[MACE-MPA-0 (machine-learned potential)] Hf4GaC3 [P6_3/mmc]: mean atomic volume = 14.4 A^3/atom
[DFT (PBEsol)] Rb2CaSe2O8 [R-3m], -0.75% biaxial strain in the (0001) plane: mean atomic volume = 15.4 A^3/atom
[SevenNet-l3i5 (machine-learned potential)] Li4MnPd5 [P4/mmm] (remark: not the ground state): mean atomic volume = 13.8 A^3/atom
[optB88-vdW] hcp Ta: mean atomic volume = 18.7 A^3/atom [measured: Ta (P-421m): volume 18.41 Å³/atom (diffraction)]
[DFT (r2SCAN)] NbV5C2As2 [Amm2]: mean atomic volume = 12.4 A^3/atom
[SevenNet-0 (machine-learned potential)] Ca3CdO4 [R-3m]: mean atomic volume = 14.0 A^3/atom
[mBEEF] Ca2FeTaO6 [P4/mmm]: mean atomic volume = 12.3 A^3/atom
[PET-MAD-S 1.6 (machine-learned potential)] TaVW2 [Fm-3m]: mean atomic volume = 15.8 A^3/atom
[MACE-MPA-0 (machine-learned potential)] HfNbAg [I4mm]: mean atomic volume = 19.4 A^3/atom
[GFN1-xTB (tight binding)] HfZr2TiS8 [C222] (remark: doubtful: it relaxed to a cell whose proportions differ from the given one's by over 8%): mean atomic volume = 23.2 A^3/atom
[MS1] W2Co3Ag3 [Amm2], external pressure of 2.5 GPa: mean atomic volume = 13.9 A^3/atom
[PET-OMAD-S+D3(BJ) (machine-learned potential)] C6H4N2O4 [P2_1/c], external pressure of 1.5 GPa: mean atomic volume = 9.1 A^3/atom [measured: C6H4N2O4 (P21/c) at ambient pressure: volume 10.37 Å³/atom (90 K, diffraction)]